Simulation summary

Ga5N2P3 [Cm], neutral gallium vacancy (V_Ga) (site 5 of 5), cell size N_atoms = 30; r²SCAN; average nearest-neighbor outward relaxation at the defect site: -0.314 Å; max. displacement of host atoms: 0.343 Å
GeS2 [Pc], molybdenum on the germanium site (Mo_Ge) (site 5 of 6), 1/12 substitution; HSE (remark: doubtful); calculated width of the largest electronic gap close to EF: 1.449 eV; vs observed: undoped GeS2 (phase not stated): band gap = 3.4 eV
MgPd2Sb [Fm-3m]; r²SCAN; cell length a: 6.489 Å; vs observed: a = 6.452 Å (full Heusler (MnCu2Al type), 300 K, powder XRD)
La3Cu(100) surface [Imm2], thickness t = 7.2 Å; r²SCAN; nearest-neighbor distance averaged over all atoms: 2.964 Å; film thickness t from the outermost nuclear positions: 5.673 Å; shortest interatomic distance: 2.884 Å
ordered In0.75Ga0.25As [R3m], neutral fluorine interstitial (F_i), 48-atom simulation cell, with respect to the elemental phases; HSE (remark: doubtful: it includes the strain energy of another functional's geometry); formation energy: -1.85 eV
MgCd4Te5 [R3m], As substituting for Te (site 5 of 5), 1 in 20; r²SCAN; substitution energy: 1.78 eV
Cs2SiH6 [Fm-3m], neutral interstitial hydrogen (H_i), cell size N_atoms = 36; GGA-PBEsol; total magnetic moment per cell: 0.938 Bohr magnetons; maximum local spin moment: 0.039 Bohr magnetons
CaMgCu [Pbcm]; r2SCAN+D3(BJ); average DOS within approximately ±0.4 eV of the Fermi level: 0.476 states/eV per atom
Ni3AgCo2Sn2 [Pm]; PBEsol+DMFT; maximum long-time d-shell magnetic moment in the paramagnetic phase: 0.632 Bohr magnetons; largest instantaneous d-electron local moment: 1.511 Bohr magnetons; quasiparticle mass enhancement: 1.896
CdSnBi2(110) surface [I-42d], thickness t = 9.5 Å; GGA-PBEsol; E_vac − E_CBM: 4.20 eV
Ca3YAl8 [P3m1]; optB88-vdW; average DOS within approximately ±0.4 eV of the Fermi level: 0.534 states/eV per atom
PtNi2(001) surface [Cmcm], thickness t = 9.2 Å; optB88-vdW (remark: doubtful: it includes the strain energy of another functional's geometry); surface energy σ: 2.53 J m-2